Calculated properties

* magnesium aluminum indium sulfide (Mg<sub>2</sub>AlIn<sub>3</sub>S<sub>8</sub>) (R-3m, no. 166): PET-OMAD-S (machine-learned potential) volume 21 Å³/atom
* potassium sodium magnesium fluoride (KNaMg<sub>2</sub>F<sub>6</sub>) (P4/mmm, no. 123), O<sub>F</sub> defect (2-fold site), with 16.7% oxygen: mBJ net spin moment of the cell 1 μB, largest spin moment on one atom 0.903 μB
* TaNb<sub>2</sub>CN<sub>2</sub> (P3m1, no. 156), Mo<sub>Nb</sub> defect (next to 6 N), substitution level 1/8: r²SCAN substitution energy 1.0 eV
* In<sub>5</sub>As<sub>4</sub>Sb (I-4m2, no. 119), (100) face, 4.4 Å thin film: GGA-PBEsol ionization potential 4.8 eV
* BN, (10-10) slab, ca. 9 Å thick, outermost boron exchanged for indium: SCAN ionization potential 4.5 eV
* indium gallium phosphide (InGa<sub>2</sub>P<sub>3</sub>) (Imm2, no. 44), (010) face, 11.8 Å thin film: GGA-PBEsol surface energy 0.8 J/m2
* InGaB6N4P4 (Cm): PBE+D3(BJ) density of states within about 0.4 eV of the Fermi level 0.109 states/eV per atom
* Mn<sub>2</sub>NiAu intermetallic (P4/mmm, no. 123): GGA-PBE magnetic moment 2.1 μB/atom
* Zn<sub>5</sub>SeTe<sub>4</sub> (Imm2, no. 44), (100) face, 4.2 Å thin film: GGA-PBEsol surface energy 0.3 J/m2
* gallium indium nitride (Ga<sub>2</sub>InN<sub>3</sub>) (P-3m1, no. 164): HSE06+D3(BJ) computed smallest direct gap 2.624 eV
* RuCoAl<sub>2</sub> intermetallic (P4/mmm, no. 123): MACE-MPA-0 (machine-learned potential) bulk modulus 185 GPa
* TeS<sub>3</sub> (Im-3m, no. 229), (111) face, 9.6 Å thin film: RPBE ionization potential 5.5 eV
* calcium magnesium antimonide (CaMg<sub>2</sub>Sb<sub>2</sub>) (P-3m1, no. 164), (0001) face, 22.4 Å thin film: HSE06@PBE computed band gap 1.7 eV
* Cs2BrI (P4/mmm): GGA-PBEsol shear modulus (Hill average) 8.53 GPa, Young's modulus (Hill average) 21.35 GPa, elastic constant C11 28.19 GPa, elastic constant C12 7.14 GPa, elastic constant C13 7.45 GPa
* tetragonal YC<sub>2</sub> (I4/mmm, no. 139): GGA-PBEsol computed band gap 0.0 eV [experiment: band gap 0 eV (a metal, no gap)]
* sodium lithium tantalum oxide (NaLiTa<sub>2</sub>O<sub>6</sub>) (R3, no. 146): LDA electron effective mass 2.33 m_e